Crystal; Symmetry; Method; Cell volume per atom [Å³ per atom]; measured
Ac2SiO4Se; Pbcm; HSE; 18; -
Ni3MnO4; Pm-3m; r²SCAN+U; 10; -
BaPtIn3; I4mm; r²SCAN; 27; -
MgTi2CN2; Immm; r²SCAN; 10; -
Hg2PI; I-42d; r²SCAN+rVV10; 32; -
o-MgB12C2; -; r²SCAN; 7; -
RbB3O5; P4_1; r²SCAN; 14; RbB3O5 (P212121): volume = 12.75 Å³/atom (diffraction)
Rb2BeSiO4; F-43m; r²SCAN; 13; -
O2-LiCoO2; -; r²SCAN+U; 8; LiCoO2 (R-3m): volume = 8.04 Å³/atom (298 K, diffraction)
Ca3Mg3Te2O12; R3; r²SCAN; 12; -
lithium thallium bismuth fluoride Li2TlBi3F16; P2; r²SCAN; 14; -
LaRh6Be4; P-6m2; r²SCAN; 13; -